GGA-PBEsol predicts that marcasite-type RuP₂ has an average volume per atom of 14.3 Å3/atom. Experimentally, RuP2 (Pnnm) has a volume of 14.42 Å³/atom (diffraction). GGA-PBEsol gives HfTiO₄ (Pc, No. 7) an average volume per atom of 10.5 Å3/atom. GFN1-xTB (tight binding) gives wurtzite InN (P63mc) an average volume per atom of 17.4 Å3/atom. Experimentally, it has a volume of 15.39 Å³/atom (diffraction). GGA-PBE gives WMo₇ (P2/m, No. 10) (+0.8% equibiaxial strain in (100)) an average volume per atom of 16.0 Å3/atom.